When MoSTe (R3m, #160) is calculated with PET-OMat-S+D3(BJ) (machine-learned potential), the polycrystalline shear modulus in the Voigt-Reuss-Hill approximation is 35.45 GPa, the Young's modulus (Voigt–Reuss–Hill average) is 91.08 GPa, the C11 is 188.8 GPa, the C12 is 46.32 GPa, the C13 is 27.10 GPa and the C33 is 95.83 GPa. When Cu₂InGaO₄ (P3̄m1, #164) ((1+1) SL) is calculated with PBE, the V/N is 12.9 A^3/atom. We ran PW91 on MoNi₃ (Pmmn, #59) and found that its V/N is 11.9 A^3/atom. Experimentally, MoNi3 (Pmmn) has a volume of 11.90 Å³/atom (diffraction). When a sheet of WTe2 (two layers, turned 180°, Te over W) is calculated with HSE06@PBE, the electron affinity (EA) is 3.31 eV. We ran rev-vdW-DF2 on WMoSeSTe₂ (P3m1, #156) ((1+1) SL) and found that its conduction-band effective mass is 0.51 m_0. When CrMoN2 (P3m1) (2 + 2 superlattice) is calculated with LDA, the density of states within about 0.4 eV of the Fermi energy is 0.541 states/eV per atom. When Zn2SSe (P3m1) is calculated with Stillinger-Weber (force field), the V/N is 21.4 A^3/atom. We ran MACE-MPA-0 (machine-learned potential) on Mg₂AuAgZnCd (P6̄m2, #187) ((1+1) SL) and found that its enthalpy of formation is -0.23 eV atom⁻¹.